Calculated properties

GGA-PBEsol predicts that GaFe2Mn4Ge (Pmmm) has an average volume per atom of 11.6 A^3/atom. MACE-MPA-0 (machine-learned potential) gives KN3 (R-3m) an average volume per atom of 20.5 A^3/atom. In the lab, KN3 (I4/mcm) shows a volume of 16.62 Å³/atom (diffraction). r²SCAN+rVV10 gives PbAl2ZrO6 (R32) an average volume per atom of 10.4 A^3/atom. GGA-PBEsol predicts that PdPtNi4Mn2 (Pmmm) (biaxial ε∥ = +0.75%, (001) plane) has an average volume per atom of 12.1 A^3/atom. GFN1-xTB (tight binding) predicts that Ga4In3BN8 (P3m1) has an average volume per atom of 13.4 A^3/atom. HSE predicts that Ni4PtRh5 (P3m1) (uniaxial strain ∥ [0001]: -3.6%) (remark: doubtful: the cells may be in different spin or electronic states, so their differences needn't come from the stated change) has an average volume per atom of 13.2 A^3/atom. MS-PBEl gives rock-salt NbC (Fm-3m) (biaxial ε∥ = -1.6%, (110) plane) an average volume per atom of 10.9 A^3/atom. Experiment gives unstrained NbC (Fm-3m) a volume of 11.16 Å³/atom (diffraction). PET-MAD-S 1.6+D3(BJ) (machine-learned potential) gives C12H4I4O2S4 (P-1) (pressurized to 1.5 GPa) an average volume per atom of 15.7 A^3/atom. Measurements on C12H4I4O2S4 (P-1) at ambient pressure find a volume of 17.76 Å³/atom (300 K, diffraction). HSE gives TlRhTaLi (F-43m) an average volume per atom of 15.8 A^3/atom. r²SCAN predicts that Sc5In4Ge (P4/mmm) has an average volume per atom of 21.7 A^3/atom. HSE predicts that SnZnY (P6_3/mmc) (biaxial ε∥ = -0.5%, (0001) plane) has an average volume per atom of 22.4 A^3/atom. GGA-PBEsol gives Pr2O3 (P-3m1) (biaxial ε∥ = -1.2%, (11-20) plane) an average volume per atom of 14.3 A^3/atom. Experiment gives unstrained Pr2O3 (P321) a volume of 15.40 Å³/atom (diffraction). DFT-LDA gives L10 AlTi an average volume per atom of 15.4 A^3/atom. PET-OMat-S (machine-learned potential) predicts that Au2SmLiP2 (P-3m1) has an average volume per atom of 19.0 A^3/atom. GGA-PBEsol predicts that In2Sb5 (R-3m) has an average volume per atom of 26.2 A^3/atom. r²SCAN gives Cu6PtGe (P-6m2) an average volume per atom of 12.5 A^3/atom.